When Zn3HgS3Se (#156) (+2% uniaxial strain along [1-100]) is calculated with Stillinger-Weber (force field), the volume per atom is 22.0 Å³/atom.
In the lab, Bi2Se3 (R-3m) shows a volume of 28.38 Å³/atom (diffraction). We ran optB88-vdW on paraguanajuatite (Bi2Se3) and found that its volume per atom is 30.4 Å³/atom.
We ran MACE-MPA-0 (machine-learned potential) on Nb2HfN3 (#139) and found that its volume per atom is 11.3 Å³/atom.
We ran LDA on Sc2InGaN4 (P2/m) and found that its volume per atom is 10.9 Å³/atom.
We ran GGA-PBEsol on NiTiSi2 (#123) and found that its volume per atom is 12.4 Å³/atom.
We ran PET-OMAD-S (machine-learned potential) on Ag2Nb3S6Te (Amm2) (-3% biaxial strain in the (001) plane) and found that its volume per atom is 18.4 Å³/atom.
We ran GGA-PBE on HfS2 (#225) and found that its volume per atom is 20.1 Å³/atom.
When ordered ZnSe0.75S0.25 (#221) is calculated with GGA-PBE, the volume per atom is 18.6 Å³/atom.
When Al4P2AsSb (#25) (at 1.5 GPa) is calculated with GGA-PBE, the volume per atom is 23.1 Å³/atom.
In the lab, unstrained Sb (R-3m) shows a volume of 29.96 Å³/atom (4 K, diffraction). We ran PET-OMat-S (machine-learned potential) on rhombohedral Sb (#166) (+2.4% biaxial strain in the (0001) plane) and found that its volume per atom is 32.6 Å³/atom.
When ordered ZnS0.5Te0.5 (#160) is calculated with r²SCAN, the volume per atom is 24.0 Å³/atom.
We ran PET-OMAD-S (machine-learned potential) on ZrSi2O6 (#5) and found that its volume per atom is 15.7 Å³/atom.
We ran r²SCAN on CoIrRuTa (#47) (+0.8% uniaxial strain along [100]) and found that its volume per atom is 13.8 Å³/atom.
When GaInAsSb (#25) (+1.5% biaxial strain in the (001) plane) is calculated with GGA-PBEsol, the volume per atom is 28.7 Å³/atom.
We ran PET-OMAD-S+D3(BJ) (machine-learned potential) on NaAgAl2S4 (C2/m) (at 1 GPa) and found that its volume per atom is 16.5 Å³/atom.
When Ba6GeN2Te (#187) (+1% biaxial strain in the (0001) plane) is calculated with PET-MAD-S 1.6 (machine-learned potential), the volume per atom is 33.1 Å³/atom.
When HfMgN2 (#122) is calculated with MACE-MPA-0 (machine-learned potential), the volume per atom is 14.3 Å³/atom.
We ran GGA-PBE on Ga3AlAs2Bi2 (#6) (+2% biaxial strain in the (001) plane) and found that its volume per atom is 29.2 Å³/atom.
We ran PET-OMat-S (machine-learned potential) on MnFe2Ni9 (P-3m1) and found that its volume per atom is 11.1 Å³/atom.
As measured, SiO2 (P3221) has a volume of 12.56 Å³/atom (diffraction). We ran non-SCC DFTB (tight binding) on SiO2 (#70) and found that its volume per atom is 13.1 Å³/atom.
We ran GGA-PBEsol on ZnGaInO4 (#160) and found that its volume per atom is 11.7 Å³/atom.
When NaH6TeO6F (#146) (-0.8% uniaxial strain along [0001]) is calculated with PET-OMAD-S (machine-learned potential), the volume per atom is 9.4 Å³/atom.
We ran LDA on PtSnSe4 (#164) (remark: doubtful: it relaxed to a cell whose proportions differ from the given one's by over 8%) and found that its volume per atom is 21.8 Å³/atom.
When MgSnN2 (I-42d) is calculated with r²SCAN, the volume per atom is 13.9 Å³/atom.